CdO2Zn in Pmc21, #26, (010) slab, slab thickness = 6.1 Å by DFT-PBE -> E_vac − E_VBM 5.84 eV
Al3P2As in P3m1, (11-20) surface, 5.9 Å film by hybrid DFT (HSE06) -> theoretical E_gap 0.98 eV
β-BaZn2As2 in I4/mmm, neutral Zn-on-As antisite, 25-atom cell by DFT (r2SCAN) -> average DOS within approximately ±0.4 eV of the Fermi level 0.208 states/eV per atom
SiAl2 in P-3m1, (10-10) surface, 12.3 Å film by LDA (VWN) -> average DOS within approximately ±0.2 eV of the Fermi level 0.479 states/eV per atom
monoclinic hafnia, (010) slab, slab thickness = 7.8 Å by SevenNet-0 (machine-learned potential) -> γ_surf 2.31 J m⁻²
Ge2InO7Sc in C2, #5 by MACE-MPA-0 (machine-learned potential) -> highest Γ-point phonon frequency of the simulation cell 901.4 cm⁻¹
NaH3SO5 in Cc by MACE-MPA-0 (machine-learned potential) -> G_VRH 10.87 GPa, Young's modulus (Voigt–Reuss–Hill average) 28.01 GPa, VRH Poisson's ratio 0.289, longitudinal sound velocity vl (polycrystalline) 4.285 km s⁻¹, transverse wave speed cT in a polycrystalline solid 2.335 km s⁻¹, Debye temperature from elastic constants 343.5 K
Ge3Si2Sn in Imm2, #44, (010) slab, slab thickness 18.2 Å, H-passivated by AM05 -> E_vac − E_VBM 3.98 eV
CaF2 in Fm-3m by PET-MAD-S 1.6 (machine-learned potential) -> V/N 13.5 Å^3/atom; vs lab value: volume 13.59 Å³/atom (diffraction)
Li2LuBiS4 in C2/m, (010) surface, 7.7 Å film by DFT-PBEsol -> γ_surf 0.66 J m⁻²
GeSi9 in I-4, #82, As(Ge), 1 out of 4 by DFT (r2SCAN) (remark: doubtful: it includes the strain energy of another functional's geometry) -> ΔE_sub 0.47 eV
L12 AuPd3 by DFT-PBEsol (remark: doubtful) -> average DOS within approximately ±0.4 eV of the Fermi level 1.199 states/eV per atom